Calculated properties

MgPb4S5 [Immm] by PBEsol → volume 24.2 Å³ per atom
MgZrTeO6 [P312], (11-20) in-plane biaxial strain of +1% by HSE06 → strain normal to the (11-20) plane -0.731 %
Mg2SiSe4 [Fd-3m], at 1.5 GPa by r²SCAN (remark: without LO-TO splitting) → highest zone-center phonon frequency 406 cm⁻¹
LaPt2In2B [P4/mmm] by r²SCAN → density 10.80 g/cm³, mean distance to the nearest neighbour 2.525 Å, lattice constant a 4.431 Å, lattice constant c 6.024 Å, mean distance from the Pt site to its 2 nearest neighbours 2.216 Å
GaSnSe3 [P-31m], +1.5% biaxial strain in the (0001) plane, other dimensions held by r²SCAN+D3(BJ) → energy relative to the unstrained cell 5.149 meV/atom, mean in-plane stress, positive in tension 2.039 GPa
CuF3 [P6322], -3% biaxial strain in the (10-10) plane, other dimensions held by r²SCAN → lowest optical phonon at the zone centre (negative if imaginary) 171.9 cm⁻¹
V3Pd6Zn2Cd [Cmmm] by PBEsol → formation energy -0.35 eV per atom
Li3Lu3ZnAg2 [P-6] by r²SCAN → density 7.395 g/cm³, mean distance to the nearest neighbour 2.817 Å, lattice constant a 7.058 Å, lattice constant c 4.303 Å, mean distance from Zn to its 3 nearest neighbours 2.756 Å, mean distance from Ag to its 3 nearest neighbours 2.740 Å
TaNb5 [Cmmm] by HSE06 → density of states within about 0.2 eV of the Fermi level 1.191 states/eV per atom
Sc2TiAl [Fm-3m] by HSE06 (remark: doubtful) → shear modulus (Hill average) 48.23 GPa, Young's modulus (Hill average) 119.6 GPa, elastic constant C11 109.8 GPa, elastic constant C12 59.95 GPa, elastic constant C44 74.89 GPa, Poisson's ratio (Hill average) 0.240
ordered Cd0.25Zn0.75S0.75Te0.25 [P3m1], under uniaxial strain of -0.75% in the [1-100] direction by r²SCAN (remark: without LO-TO splitting) → highest zone-center phonon frequency 334 cm⁻¹
Cu2HgPbS4 [I-42m], +2% biaxial strain in the (001) plane by PBEsol → density of states within about 0.2 eV of the Fermi level 0.292 states/eV per atom, energy relative to the unstrained cell 3.039 meV/atom, mean in-plane stress, positive in tension 1.128 GPa
ScZrZn [P4/nmm] by optB86b-vdW → density of states within about 0.2 eV of the Fermi level 0.958 states/eV per atom
CaPtSi3 [I4mm] by SevenNet-0 (machine-learned potential) → formation energy -0.66 eV per atom
Zr3S5Te [P3m1], at 6 GPa by LDA → density of states within about 0.2 eV of the Fermi level 0.237 states/eV per atom
Ba2MgCrO6 [Fm-3m] by HSE06 (remark: without LO-TO splitting) → highest zone-center phonon frequency 752 cm⁻¹
CoMn7 [Fm-3m], using the CoNi7 cell parameters by BLYP → computed band gap 0.00 eV
In5NP4 [R3m], -1.5% uniaxial strain along [0001] by HISS → volume 22.9 Å³ per atom
SrNa6F8 [R-3] by HSE06 → computed smallest direct gap 7.701 eV
ordered Cd0.2Zn0.8S0.4Te0.6 [R3m], (10-10) in-plane biaxial strain of -1.6% by MACE-MPA-0+D3(BJ) (machine-learned potential) → energy relative to the unstrained cell 3.403 meV/atom, mean in-plane stress, positive in tension -1.322 GPa
La2LuY3Bi6 [C2/m] by HSE06 → volume 32.8 Å³ per atom
Sn5STe4 [C2/m], on the lattice of Pb5STe4 by HSE06 → computed smallest direct gap 0.345 eV
ordered Cd0.6Mg0.4S0.8Se0.2 [R3m] by PBEsol → lowest optical phonon at the zone centre (negative if imaginary) 27.08 cm⁻¹
Ca2PdAu [Amm2] by PET-OMAD-S (machine-learned potential) → lowest optical phonon at the zone centre (negative if imaginary) 76.20 cm⁻¹
AgTlSe2 [R-3m] by PBEsol → elastic Debye temperature 187.8 K
Mg3Y6Al2In [Immm], [010], [001] shear strain component = +4.5% by MS0 → density of states within about 0.4 eV of the Fermi level 0.551 states/eV per atom, energy relative to the unstrained cell 10.04 meV/atom, shear stress 2.810 GPa
CsRhSe2 [R-3m] by PBEsol → elastic Debye temperature 247.9 K
YScPt4Al2 [P-6m2] by SCAN → computed band gap 0.00 eV
Ga5N2As3 [Imm2] by mBEEF → volume 17.6 Å³ per atom
Au2HgGeS2Se2 [C2] by TASK → mean electron effective mass 0.40 electron masses
Co2FeGa [P4/mmm], using the Co2FeAl cell parameters by r²SCAN+rVV10 → net magnetic moment 1.27 μB per atom [measured: unstrained Co2FeGa (Fm-3m): saturation moment per atom = 1.26 μB]
Sc2HfZn6 [P6/mmm] by rVV10 → density of states within about 0.2 eV of the Fermi level 0.752 states/eV per atom